Calculated properties

## LuCuO3 (space group Pbcm)
DFT-PBEsol results
cell volume per atom: 12 Å³ per atom

## Li2Si3O7 (space group Pbcm), +0.8% uniaxial strain along [100]
PET-OMat-S (machine-learned potential) results
cell volume per atom: 12 Å³ per atom
expt.: unstrained Li2Si3O7 (Pbcm): volume 11.95 Å³/atom (298 K, diffraction)